Q: What does PBEsol give for Cd2Sn2MgS5 (space group No. 44)?
A: The unit-cell edge length a is 3.873 Å, the lattice parameter b is 5.533 Å, the c-axis lattice parameter is 19.50 Å, the ρ_calc is 5.141 g/cm³, the avg. NN distance rNN is 2.704 Å and the smallest first-neighbour distance of sulfur is 2.582 Å.

Task: estimate the MACE-MPA-0 (machine-learned potential) result for Ru2WZr3Si3 (space group No. 38) (+1.5% (100) biaxial strain).
Answer: volume 16.5 Å3/atom

Task: estimate the PBEsol result for Zn3STe2 (space group No. 156).
Answer: ρ_calc 5.384 g/cm³, avg. NN distance rNN 2.469 Å, unit-cell edge length a 4.128 Å, c-axis lattice parameter 10.10 Å and average distance from the Zn site to its 4 nearest neighbors 2.531 Å

Q: What does MACE-MPA-0 (machine-learned potential) give for Cu2SnCdO4 (space group No. 44) (remark: not the ground state)?
A: The volume is 16.7 Å3/atom.

Task: estimate the vdW-DF-cx result for nickel digermanide (space group No. 64) (+1% (001) biaxial strain) (remark: doubtful).
Answer: strain energy 1.892 meV atom⁻¹

Task: estimate the PET-OMAD-S (machine-learned potential) result for AgNaTe (space group No. 129).
Answer: G_Hill 11.82 GPa, Young's modulus (Voigt–Reuss–Hill average) 31.32 GPa, elastic stiffness coefficient c11 56.99 GPa, elastic stiffness coefficient c12 7.77 GPa, elastic stiffness coefficient c13 22.98 GPa and elastic stiffness coefficient c33 46.34 GPa

Task: estimate the PBEsol result for CuRu (space group No. 187).
Answer: density of electronic states g(E) within roughly 0.2 eV on either side of the Fermi level 1.218 states/eV per atom and average vF 3.699 10⁵ m/s

Task: estimate the PBE0 result for Cu2Sc2S3Se (space group C2).
Answer: calculated lowest direct band-gap energy E_dir 3.085 eV

Q: What does PBE+D3(BJ) give for L12 Ru3Nb (-0.8% (001) biaxial strain) (remark: without LO-TO splitting)?
A: The ω_max(Γ) is 219 cm^-1.

Task: estimate the GW (G0W0 from PBE) result for ScHO2 (space group Cmc21).
Answer: calculated band gap 6.83 eV

Task: estimate the MACE-MPA-0 (machine-learned potential) result for Mn3CrO8 (space group No. 12).
Answer: G_Hill 88.82 GPa and Young's modulus (Voigt–Reuss–Hill average) 229.1 GPa

Q: What does TPSS give for Al6CuPt2Ti3 (space group No. 44)?
A: The density of electronic states g(E) within roughly 0.4 eV on either side of the Fermi level is 0.531 states/eV per atom.

Q: What does PBE give for chalcopyrite copper gallium selenide (under an applied pressure of 4 GPa)?
A: The volume is 21.4 Å3/atom.
Experimentally, CuGaSe2 (I-42d) at ambient pressure has a volume of 21.76 Å³/atom (293 K, diffraction).

Q: What does LDA give for Ni3CoGeSi3 (space group No. 6)?
A: The volume is 11.7 Å3/atom.

Task: estimate the r2SCAN result for PtCo (space group No. 221).
Answer: density of electronic states g(E) within roughly 0.2 eV on either side of the Fermi level 0.772 states/eV per atom, spin polarization ratio near the Fermi energy -77.21 % and largest atomic spin magnetic moment 2.216 μB
Experimentally, PtCo (CuAuI type, P4/mmm) has an ordered moment of 1.6 μB (for Co, ordered).

Q: What does PET-MAD-S 1.6 (machine-learned potential) give for CuAl (space group No. 11) (-1% (010) biaxial strain)?
A: The volume is 13.3 Å3/atom.
In experiments on unstrained CuAl (C2/m), the volume is 14.03 Å³/atom (diffraction).